## indium titanate (In₂TiO₅) (space group Cmcm), neutral V_In defect, 48-atom cell
DFT-HSE06 results
calculated maximum bandgap in the neighbourhood of the Fermi energy: 2.177 eV
calculated E_gap (HOMO-LUMO): 2.177 eV
total spin magnetic moment of the cell: 3 μ_B
max. atomic spin moment ms: 0.730 μ_B

## GeSe2 (space group I-42d), neutral Ge vacancy, 30-atom cell
evGW0@PBEsol results
calculated maximum bandgap in the neighbourhood of the Fermi energy: 2.755 eV
calculated E_gap (HOMO-LUMO): 2.755 eV
measured: undoped GeSe2 (P21/c): band gap 2.74 eV (at an unstated temperature)

## Cl₂CsF₂K (space group I4mm)
DD-RSH-CAM results
calculated maximum bandgap in the neighbourhood of the Fermi energy: 7.616 eV
calculated E_gap (HOMO-LUMO): 7.616 eV

## InGa2P3 (space group P2), S substituting for P (next to 3 Ga and 1 In), 1 in 12
DFT-HSE06 results
calculated maximum bandgap in the neighbourhood of the Fermi energy: 1.563 eV
calculated E_gap (HOMO-LUMO): 0.000 eV